MACE-MPA-0 (machine-learned potential) gives TaInSeS (Pmc2₁) (periodic 2/2 multilayer) a bulk modulus B of 47 GPa. r²SCAN+rVV10 predicts that a nanosheet of SnBiSbTe₄ (two stacked monolayers, same orientation, tellurium above deeper-lying tellurium) has a calculated bandgap of 0.6 eV. Experiment gives GaAs (F-43m) a volume of 22.59 Å³/atom (diffraction). PET-OMAD-S (machine-learned potential) predicts that gallium arsenide (R3̄m) has a cell volume per atom of 23 Å³ per atom. PBEsol predicts that MgCdZn₂O₄ (P3m1) (periodic 1/1 multilayer) has an electron effective mass of 0.14 m_0. PBE0@PBE gives SbAsS₂I₂ (P2₁/m) (periodic 4/4 multilayer) a calculated bandgap of 2.8 eV. PBE+D3(BJ) predicts that a nanosheet of bismuth telluride (two stacked monolayers, same orientation, tellurium above deeper-lying tellurium) has a calculated smallest direct gap of 0.580 eV. revPBE predicts that LuScPBi (P2/m) (periodic 1/1 multilayer) has a calculated bandgap of 0.0 eV. PW91 predicts that NiMn (P6̄m2) (remark: doubtful) has a formation enthalpy of 0.1 eV per atom. PET-OMat-S (machine-learned potential) gives Pd₃CoSeSTe₂ (P3m1) (periodic 1/1 multilayer) a frequency of the highest optical mode at Γ in the computed cell of 201.4 1/cm. HSE06@PBE gives a nanosheet of Ga₂SeS (bilayer, 0° twist, S atop Se) a calculated smallest direct gap of 2.728 eV. r2SCAN predicts that Zr₂Ti₂NbWN₆ (P3m1) (periodic 2/2 multilayer) has a cell volume per atom of 11 Å³ per atom. SevenNet-0 (machine-learned potential) gives Li₂CuHgSb₂ (P3m1) (periodic 3/3 multilayer) a cell volume per atom of 21 Å³ per atom. PBE+D3(BJ) gives a sheet of InAlO3 (two layers, turned 180°, O over O) a binding energy per unit area between the two layers of 0.244 J/m2. PBE0@PBE gives LiSbS₃ (R3c) a calculated bandgap of 1.8 eV. PBEsol gives NiPtAg2Cu4 (P4/mmm) (1 + 1 superlattice) a D(E) averaged from about 0.4 eV below to about 0.4 eV above EF of 0.412 states/eV per atom. PBE gives GaAlAs₂ (P3m1) an electron effective mass of 0.07 m_0.